Calculated properties

tetragonal rutile O2Sn | r2SCAN | volume: 12 Å³/atom [expt.: volume 11.92 Å³/atom (diffraction)]
intermetallic RhCo2(10-10) surface [P-3m1], 11.3 Å film | PBEsol | density of states within about 0.2 eV of the Fermi energy: 1.307 states/eV per atom | degree of spin polarisation around EF: -48.20 % | largest atomic spin magnetic moment: 1.953 μB
GeSeS [Cc] | PBE | E_form: -0.3 eV/atom
Ga2InPSb2(010) surface [Imm2], 8.6 Å film | HSE06 | E_vac − E_VBM: 4.8 eV
Cd2IP3(001) surface [C2/c], 3.7 Å film | r2SCAN | E_vac − E_VBM: 5.0 eV
YRh2 [Fd-3m], neutral Rh vacancy, 24-atom cell | LAK | density of states within about 0.4 eV of the Fermi energy: 0.665 states/eV per atom
intermetallic CaMg2 [P6_3/mmc] | PBEsol | E_form: -0.1 eV/atom [expt.: formation enthalpy -39.3 kJ/mol]
intermetallic FeCoNi [Imm2] | PBEsol | volume: 11 Å³/atom